Computed values

Q: What does GGA-PBE give for SnSiGe2 in R3m?
A: The mean atomic volume is 26.0 Å^3/atom.

Task: estimate the rigid-ion Morse (force field) result for SnSiO4 in Cmmm (at 2 GPa).
Answer: mean atomic volume 10.0 Å^3/atom

Q: What does GGA-PBEsol give for selenospinel CuRh2Se4?
A: The mean atomic volume is 19.1 Å^3/atom.

Task: estimate the GGA-PBEsol result for GaAl2PAs2 in #156.
Answer: mean atomic volume 22.0 Å^3/atom

Q: What does CHGNet 0.3.0 (machine-learned potential) give for the manganese telluride MnTe in #63 (+4.5% (001) biaxial strain) (remark: doubtful)?
A: The mean atomic volume is 23.9 Å^3/atom.
In experiments on unstrained MnTe (P63/mmc), the volume is 25.25 Å³/atom (diffraction).

Task: estimate the DFT-LDA result for the gallium vanadium germanide GaVGe2 in #160 (under 3 GPa pressure).
Answer: mean atomic volume 15.4 Å^3/atom

Q: What does PET-MAD-S 1.6 (machine-learned potential) give for AlPO4 in I-4?
A: The mean atomic volume is 15.4 Å^3/atom.
In experiments on AlPO4 (I-4), the volume is 12.94 Å³/atom (diffraction).

Q: What does CHGNet 0.3.0 (machine-learned potential) give for beta-Si3N4?
A: The mean atomic volume is 10.6 Å^3/atom.
As measured, Si3N4 (P63/m) has a volume of 10.40 Å³/atom (295 K, diffraction).

Q: What does rev-vdW-DF2 give for BN in #187?
A: The mean atomic volume is 5.9 Å^3/atom.
In the lab, BN (F-43m) shows a volume of 5.91 Å³/atom (diffraction).

Task: estimate the PET-OMAD-S (machine-learned potential) result for ordered Si0.25Ge1.75Mo in #6 (+1% (001) biaxial strain).
Answer: mean atomic volume 15.5 Å^3/atom

Q: What does rVV10 give for Al3B4N7 in #8 (under 2 GPa pressure)?
A: The mean atomic volume is 10.6 Å^3/atom.

Task: estimate the PET-OMat-S (machine-learned potential) result for intermetallic CuCoAl2 in #139.
Answer: mean atomic volume 12.4 Å^3/atom

Task: estimate the PBE+D3(BJ) result for NbWS3Te in #156 (+0.8% (0001) biaxial strain).
Answer: mean atomic volume 19.7 Å^3/atom

Task: estimate the r2SCAN meta-GGA result for Hf2TiMoSi4 in Pmmm (at 12 GPa).
Answer: mean atomic volume 14.7 Å^3/atom

Q: What does GGA-PBE give for the tungsten cobalt platinum phosphide W2CoPtP2 in #31 (-1% (001) biaxial strain)?
A: The mean atomic volume is 13.4 Å^3/atom.

Task: estimate the GGA-PBEsol result for NaLaTi2O6 in I-42m.
Answer: mean atomic volume 11.4 Å^3/atom